DFT-r2SCAN run on Co2B (I4/mcm) finished: cell volume per atom = 9 Å³ per atom; vs lab value: volume 8.85 Å³/atom (diffraction)
r2SCAN+rVV10 run on Ba2CaCl6 (Immm) finished: cell volume per atom = 30 Å³ per atom
DFT-r2SCAN run on Na3In2As3 (Pmmn) finished: cell volume per atom = 25 Å³ per atom
r2SCAN+rVV10 run on Ca2NbO3N (P212121) finished: cell volume per atom = 13 Å³ per atom
DFT-r2SCAN run on ordered AgTe0.25Se0.25S1.5 (Cm) finished: cell volume per atom = 23 Å³ per atom
DFT-r2SCAN run on Ti2NiBe3 (R-3m) finished: cell volume per atom = 11 Å³ per atom
r2SCAN+rVV10 run on GeBr·H2O (Cm) finished: cell volume per atom = 18 Å³ per atom
optB86b-vdW run on ordered GeBr0.5Cl1.5 (P3m1) finished: cell volume per atom = 27 Å³ per atom
rev-vdW-DF2 run on HgPSe2S (P-1) finished: cell volume per atom = 25 Å³ per atom
DFT-r2SCAN run on NbTc2Sb (Fm-3m) finished: cell volume per atom = 16 Å³ per atom
HSE06+D3 run on CdHfCl6 (P-31c) finished: cell volume per atom = 26 Å³ per atom
DFT-r2SCAN run on Na4LiSc3F14 (C2/m) finished: cell volume per atom = 13 Å³ per atom